Computed values

SevenNet-l3i5 (machine-learned potential) gives InBi intermetallic (space group C2/m) a V/N of 31.4 Å³/atom. As measured, InBi (P4/nmm) has a volume of 29.88 Å³/atom (diffraction).
r2SCAN meta-GGA predicts that Li2CaAg2P2 (space group R-3m) (-0.8% biaxial strain in the (10-10) plane) has a density of states N(E) averaged over approximately EF ± 0.2 eV of 0.073 states/eV per atom, a strain energy Es of 0.912 meV/atom and a mean in-plane stress (negative in compression) of -0.886 GPa.